{"formula": "NbS2", "sg": "P42/mnm", "case": "at 2.5 GPa", "xc": "r2SCAN", "remark": "without LO-TO splitting", "highest optical phonon frequency at Γ [cm^-1]": 449, "measured": "NbS2 (3-layer polytype, R3m) at ambient pressure: highest zone-centre phonon 450 cm⁻¹ (Raman spectroscopy)"}
{"formula": "Pt2AlGaGe2", "sg": "P-4m2", "xc": "PET-OMat-S (machine-learned potential)", "maximum phonon frequency at Γ (simulation cell) [cm^-1]": 270.5, "mixing energy relative to PtGaGe and PtAlGe in the F-43m structure [meV atom⁻¹]": -1.211}
{"formula": "CdRh2Sn3", "sg": "Fmmm", "xc": "r2SCAN", "mass density [g/cc]": 8.821, "average nearest-neighbor distance [Å]": 2.732, "lattice parameter a [Å]": 6.236, "cell length b [Å]": 8.874, "c [Å]": 9.177, "mean distance between the tin site and the 10 closest atoms [Å]": 2.993}
{"formula": "Mo2RuV3", "sg": "P4/mmm", "xc": "TPSS", "E_form [eV/atom]": -0.2}
{"formula": "Se2Sr", "sg": "C2/m", "xc": "r2SCAN", "remark": "doubtful: the k-mesh, or the interpolation on it, may be too coarse", "calculated energy gap [eV]": 0.0}
{"formula": "La2RuSe", "sg": "P4/mmm", "xc": "r2SCAN", "E_form [eV/atom]": -1.1}
{"formula": "ZrIrCoAl", "sg": "F-43m", "case": "-1.2% biaxial strain in the (001) plane", "xc": "PBEsol+DMFT", "maximum dynamically screened moment of a d shell in the paramagnetic state [Bohr magnetons]": 0.727, "maximum instantaneous local moment of a d shell [Bohr magnetons]": 1.527, "m*/m_band": 2.292}
{"formula": "CsCl-type AlRu", "xc": "r2SCAN", "bulk modulus B_0 [GPa]": 223, "measured": "bulk modulus 208 GPa (polycrystal, experimental column of Table 8)"}
{"formula": "As2K2Pt", "sg": "Cmcm", "xc": "HSE06", "volume per atom [A^3/atom]": 29}
{"formula": "purple gold (Al2Au)", "xc": "PBEsol", "DOS within ~0.2 eV of E_F [states/eV per atom]": 0.303, "mean Fermi velocity ⟨v_F⟩ [10⁵ m/s]": 10.98}
{"formula": "CNTaW", "sg": "Pmm2", "xc": "HSE06", "calculated energy gap [eV]": 0.0}
{"formula": "Ca2PbSrTe4", "sg": "P2/m", "xc": "PBEsol", "bulk modulus B_0 [GPa]": 40}